DFT results

C4F12O5Sb2 in C2/c / HSE06+D3(BJ) / volume: 15 Å³/atom; vs measured: volume 14.76 Å³/atom (diffraction)